Calculations on YScO3 (R-3) with DFT-r2SCAN yield an atomic volume of 13 Å3/atom.
Calculations on TiMn3RuP4 (Cmcm) with r2SCAN+rVV10 (remark: the magnetic order is undecided) yield a maximum atomic magnetic moment μ_max of 2.97 μB, a magnetisation μ0M of 0.00 T, a spin polarization ratio at the Fermi energy (absolute value) of 0.00 % and an energy gain of the FM state over the most stable alternative spin configuration of -56 meV per magnetic atom.
Calculations on CoNiSn (P63/mmc) with DFT-r2SCAN yield an atomic volume of 14 Å3/atom. When it is measured, the volume is 12.76 Å³/atom (diffraction).
With r2SCAN+rVV10, we obtain for PdGa2Se4 (P21/c) a density ρ of 5.43 g/cc, an energy above the convex hull of competing phases of 11 meV atom⁻¹ and a cohesive energy (E_coh) of 3.64 eV per atom.
With r2SCAN+rVV10, we obtain for FeS (P-62m) a density ρ of 4.91 g/cc, an energy above the convex hull of competing phases of 58 meV atom⁻¹ and a cohesive energy (E_coh) of 4.47 eV per atom. Experiment gives FeS (NiAs type, P63/mmc) a cohesive energy of 4.14 eV per atom. Experiment gives FeS (α, hexagonal, P-62c) a density of 4.74 g/cm³ (298 K).
With DFT-HSE06, we obtain for Ge2TcO6 (Pnnm) a calculated E_gap of 2.9 eV.
Calculations on Hf3Sb (Pm-3n) with DFT-r2SCAN yield a net spin moment of 0.0 μB/atom.
Calculations on the (11-20) surface of Ti2Mn3Al (P63/mmc) with DFT-r2SCAN yield a γ_surf of 2.0 J/m².
With DFT-HSE06, we obtain for KAu (Fm-3m) a calculated direct gap Eg^dir of 2.71 eV and a bandgap calculated with spin–orbit coupling (SOC) of 2.53 eV.
With vdW-DF-cx, we obtain for GaSe (C2/m) a calculated E_gap of 0.5 eV. Experiment gives GaSe (P-6m2) a band gap of 2.0 eV (300 K).
Calculations on FeCoGe4 (P4/nbm) with DFT-r2SCAN yield a shear modulus of elasticity of 66 GPa and a Young modulus of 167 GPa.
With r2SCAN+rVV10, we obtain for Zn3ZrS5 (P31m) an atomic volume of 21 Å3/atom.
Calculations on Sc3Si (Pnma) with DFT-r2SCAN yield a density ρ of 3.09 g/cc, an energy above the convex hull of competing phases of 47 meV atom⁻¹, a cohesive energy (E_coh) of 4.68 eV per atom and a DOS at the Fermi level of 0.55 per eV per atom.
With DFT-r2SCAN, we obtain for CaRu2O5 (P42/mnm) an E_form of -1.7 eV per atom.
With DFT-r2SCAN, we obtain for LaCu5Si (Cm) (NM calculation) an E_form of -0.3 eV per atom.
With DFT-r2SCAN, we obtain for BaZr(BO3)2 (R-3c) a shear modulus of elasticity of 36 GPa and a Young modulus of 96 GPa.